{"formula": "orthorhombic calcium chloride", "sg": "Pnnm", "xc": "GW (G0W0@PBE)", "theoretical min. direct gap [eV]": 8.654, "experiment": "band gap = 10.5 eV (single crystal, XPS and quantum yield)"}
{"formula": "Pb2ZrTiO6 (PZT 50/50)", "sg": "Cm", "xc": "DFT-HSE06", "theoretical min. direct gap [eV]": 3.927}
{"formula": "Al3P2As", "sg": "P3m1", "xc": "DFT-PBEsol", "theoretical min. direct gap [eV]": 2.347}
{"formula": "MgHfO3 (magnesium hafnate)", "sg": "P4mm", "xc": "PBEsol+U", "theoretical min. direct gap [eV]": 2.424}
{"formula": "LiF (lithium fluoride)", "sg": "Pm-3m", "case": "at 6 GPa", "xc": "GW (G0W0@PBE)", "theoretical min. direct gap [eV]": 13.46, "experiment": "LiF (Fm-3m) at ambient pressure: band gap = 13.7 eV (single crystal, direct)"}
{"formula": "24R-silicon carbide", "sg": "R3m", "case": "-2.4% biaxial strain in the (0001) plane", "xc": "DFT-PBE", "theoretical min. direct gap [eV]": 2.774, "experiment": "unstrained SiC (cubic, F-43m): smallest direct gap = 6.0 eV (300 K)"}
{"formula": "Sn2OF2", "sg": "C2/m", "case": "-0.75% uniaxial strain along [001]", "xc": "HSE06@PBE", "theoretical min. direct gap [eV]": 3.379}
{"formula": "orthorhombic bismuth fluoride", "case": "-4.5% biaxial strain in the (001) plane", "xc": "HSE06@PBE", "theoretical min. direct gap [eV]": 5.808}
{"formula": "cubic lead titanium oxide", "sg": "Pm-3m", "xc": "DFT (LDA)", "theoretical min. direct gap [eV]": 1.571}
{"formula": "Cd3SeTe2", "sg": "Imm2", "xc": "HSE06@PBE", "theoretical min. direct gap [eV]": 1.271}
{"formula": "GeSi5N8", "sg": "Pm", "case": "+1.5% uniaxial strain along [010]", "xc": "DFT-PBE", "theoretical min. direct gap [eV]": 3.961}
{"formula": "WMoTe4", "sg": "C2/m", "case": "+1.6% uniaxial strain along [001], other dimensions held", "xc": "rev-vdW-DF2", "theoretical min. direct gap [eV]": 0.963}
{"formula": "SiO2", "sg": "Fd-3m", "case": "at 3 GPa", "xc": "DFT-HSE06", "theoretical min. direct gap [eV]": 7.180, "experiment": "SiO2 (P42/mnm) at ambient pressure: optical gap = 8.75 eV (single crystal, 290 K, optical absorption threshold)"}
{"formula": "HfSiC2", "sg": "P3m1", "case": "+0.75% shear strain between [1-100] and [0001]", "xc": "GW (G0W0@PBE)", "theoretical min. direct gap [eV]": 1.618}
{"formula": "MgGeO3 (magnesium metagermanate)", "sg": "R-3", "case": "on the lattice of MnGeO3", "xc": "PBE+U", "theoretical min. direct gap [eV]": 2.861, "experiment": "unstrained MgGeO3 (Pbca): optical gap = 5.68 eV (polycrystal, 295 K, diffuse reflectance)"}
{"formula": "Li2SrNb2O7", "sg": "I4/mmm", "case": "+1% uniaxial strain along [001]", "xc": "HSE06@PBE", "theoretical min. direct gap [eV]": 3.945}
{"formula": "YAlO3 (yttrium orthoaluminate)", "sg": "R-3c", "case": "at 4 GPa", "xc": "DFT-HSE06", "theoretical min. direct gap [eV]": 6.854}
{"formula": "In2GaN3", "sg": "Imm2", "xc": "DFT-r2SCAN", "theoretical min. direct gap [eV]": 0.353}
{"formula": "β-silicon nitride", "sg": "P63/m", "case": "-0.75% uniaxial strain along [0001]", "xc": "HSE06@PBE", "theoretical min. direct gap [eV]": 6.141, "experiment": "unstrained Si3N4 (Fd-3m): band gap = 5.05 eV"}
{"formula": "Hf2GeSiO8", "sg": "I-4", "case": "+1.6% biaxial strain in the (001) plane", "xc": "HSE06@PBE", "theoretical min. direct gap [eV]": 6.430}
{"formula": "MgCdTe2", "sg": "P3m1", "case": "+3% shear strain between [1-100] and [0001]", "xc": "DFT (LDA)", "theoretical min. direct gap [eV]": 1.239}
{"formula": "In3AlN4", "sg": "Cm", "case": "-1.5% biaxial strain in the (001) plane", "xc": "TPSS", "theoretical min. direct gap [eV]": 0.239}
{"formula": "CdS (cadmium(II) sulfide)", "sg": "P63/mmc", "xc": "PBE0@PBE", "theoretical min. direct gap [eV]": 2.049, "experiment": "CdS (P63mc): band gap = 2.4 eV (bulk)"}
{"formula": "MoSeS (molybdenum sulfide selenide)", "sg": "P-3m1", "case": "+3.6% biaxial strain in the (0001) plane, other dimensions held", "xc": "GFN1-xTB (tight binding)", "remark": "doubtful: it relaxed to a cell whose proportions differ from the given one's by over 8%", "theoretical min. direct gap [eV]": 0.946}